Benchmark for tetragonal KNbO3

Lattice constant a: calculated: LDA 3.947 Å; PBEsol 3.97 Å; PBE 3.994 Å; HSE06 3.955 Å; r²SCAN 3.976 Å | expt.: 3.997 Å (tetragonal perovskite); 3.997 Å (tetragonal, phase above 224 C)
Lattice constant c: calculated: PBE 4.207 Å; HSE06 4.135 Å; r²SCAN 4.105 Å; PBEsol 4.061 Å; LDA 3.993 Å | expt.: 4.064 Å (tetragonal, phase above 224 C); 4.064 Å (tetragonal perovskite); 4.063 Å (tetragonal)
Volume: calculated: r²SCAN 12.98 Å³/atom; SCAN+rVV10 12.82 Å³/atom; vdW-DF2 13.88 Å³/atom; r²SCAN+rVV10 12.83 Å³/atom; r²SCAN-L 13 Å³/atom; PBE 13.43 Å³/atom; r²SCAN+D3(BJ)-ATM 12.87 Å³/atom; PBEsol+D3(BJ) 12.55 Å³/atom; AM05 12.94 Å³/atom; PBEsol 12.8 Å³/atom; LDA 12.44 Å³/atom; MS2 13.23 Å³/atom; HSE06 12.96 Å³/atom; OFR2 12.85 Å³/atom | expt.: 12.98 Å³/atom (diffraction)